BaMgBiF [P4/nmm]
functional: r2SCAN
atomic volume: 26.9 Å^3/atom

LiLa2CCl2(10-12) [P-3m1]
functional: r2SCAN
E_surf: 0.54 J m⁻²

ThOs2Si2 [I4/mmm]
functional: PBEsol
crystallographic density Dx: 13.01 g cm⁻³
total DOS at the Fermi energy: 0.55 per eV per atom

GdNi [Cmcm]
functional: r2SCAN
ΔEf: -0.32 eV/atom
lab value: formation enthalpy -60 kJ/mol (by direct synthesis calorimetry)

NH3 adsorbed on a Si–Ge dimer of the Si(100) surface
functional: Serenity (CCSD(T)-in-PBE projector embedding)
binding energy of the molecularly adsorbed state: 1.38 eV
barrier height for hydrogen transfer: 0.843 eV
adsorption energy E_ads of the dissociated molecule (positive if exothermic): 2.56 eV
energy gain from molecular to dissociative adsorption: 1.18 eV

Tl2Ge2SiO5 [C2]
functional: HSE06
magnetic moment per atom: 0.00 μ_B/atom

Os(0001) surface at a temperature of 400 °C and a pressure of 10000 Pa
functional: our DFT code (PBE)
remark: counted from water less hydrogen
energy of adsorbed oxygen: -0.06 eV

+1% strained surface of H2N–Si–S–Si(O)–OH dimers
functional: PBE
strain and steric energy: 0.70 eV per dimer
ionization energy: 4.40 eV

Heusler ScCu2In [Fm-3m]
functional: r2SCAN
ΔEf: -0.36 eV/atom

BAs, doped with 10^18.75 cm⁻³ Be, grown at 900 °C with anion share 0.5
functional: our DFT code (r²SCAN)
remark: an upper limit
base-10 logarithm of the compensating charge per cubic centimeter: 12

Ta2B(0 2 1) [Cmcm]
functional: r2SCAN
E_surf: 3.39 J m⁻²

Na2SnCl6 [R-3]
functional: a fit to the RPA's screening (on r²SCAN's bands)
range-separation parameter: 1.25 Å⁻¹

HfO2 (monoclinic) defect structure 613417 (atoms added: 1 Al, atoms removed: 1 Hf and 2 O, charge: +1)
functional: our DFT code (PBEsol)
energy referenced to the starting point: -0.25 eV

Zn3S2F2 [C2/c], anion: F
functional: r²SCAN+rVV10
ΔE_hydrolysis (to HF): 0.14 eV per H₂O

SnS (dopant: Na, doping density: 10^18.4/cm³, growth: 375 °C at anion share 1)
functional: HSE (33% exact exchange) defect energies in mass action
remark: in holes, at the solubility limit
log₁₀(doping limit/cm⁻³): 19.35

HfBrCl [R3m]
functional: HSE06+D3
theoretical smallest direct band-gap energy Eg,dir: 2.20 eV
crystallographic density Dx: 7.60 g cm⁻³

Ca2NBr [R-3m], ion: Ca, by: vacancy
functional: the learned potential PET-MAD (on structures that it relaxed and DFT didn't)
activation energy for Ca vacancy hopping (machine-learned force field): 0.94 eV
3D percolation barrier for calcium vacancy hopping, computed with a machine-learning force field (MLFF): 4.09 eV

K2HfO3 [Pnma]
functional: a fit to the RPA's screening (on r²SCAN's bands)
range-separation parameter: 1.35 Å⁻¹

TiC on nitride planes Al·Al·Al·Al·Al·Al·Al·Al·Al·Al·Al·Al·Al on GaN at −2% strain, In in channel plane 2
functional: our DFT code (LDA)
remark: planes in order from the GaN
sheet concentration Ns: 18.1 10¹²/cm²
mean value of the barrier height: 2.44 eV
buckling of the flattest nitride plane: 0.58 angstrom
two-dimensional electron gas (2DEG) depth: 3.48 angstrom
energy spacing of the quantised sub-bands: 1.05 eV

LiScO2 [R-3m]
functional: r2SCAN
atomic volume: 10.1 Å^3/atom

VNi2Pd4Pt3 [P2/m]
functional: r2SCAN
magnetic moment per atom: 0.30 μ_B/atom

HeAl8 [Fm-3m]
functional: r2SCAN
crystallographic density Dx: 2.61 g cm⁻³
cohesive energy Ec: 2.78 eV/atom
total DOS at the Fermi energy: 0.321 per eV per atom

HfN/2.83 nm HfO2/0.5 nm SiO2 (cap plane: 1 Al, O plane: 2 C + 1 N)
functional: PBE
work of separation per unit area: 7.84 J m⁻²

InP (1 µm, 1e15 cm⁻³ doping)
functional: band-to-band tunnelling in the simulated diode, from HSE06-matched PBE bands
log10 of the tunneling current at the breakdown voltage: -14 A/cm²

B-doped diamond (C) with a dopant concentration of 10^19 cm⁻³, annealed at 600 °C after growth at 1100 °C and a hydrogen pressure of 10^−1 bar
functional: VASP (PBEsol)
remark: hydrogen from H2 or its compound with the anion, whichever gives it the lower chemical potential
log₁₀ of the hole density in cm⁻³: 17.73
supersaturation expressed as a chemical potential difference: -0.200 eV

CuGaCl4 [P-42c]
functional: r2SCAN
crystallographic density Dx: 3.05 g cm⁻³
decomposition energy (negative if stable): -32 meV atom⁻¹
cohesive energy Ec: 3.10 eV/atom

TaNBr2 [Imm2]
functional: HSE06
theoretical electronic band gap: 0.99 eV

SmNiGe [I41md]
functional: r2SCAN
crystallographic density Dx: 7.99 g cm⁻³
total DOS at the Fermi energy: 0.713 per eV per atom

TiN: the TiN(001) surface with 3 O added, structure 9eec5c
functional: r2SCAN
energy referenced to the starting point: -4.16 eV

RbGaTe2 [I4/mcm]
functional: HSE06
theoretical smallest direct band-gap energy Eg,dir: 1.92 eV

HfSiAs [I4/mmm]
functional: r2SCAN
magnetic moment per atom: 0.00 μ_B/atom

CsCuO [Cmcm]
functional: r2SCAN
r2SCAN electronic dielectric constant: 3.95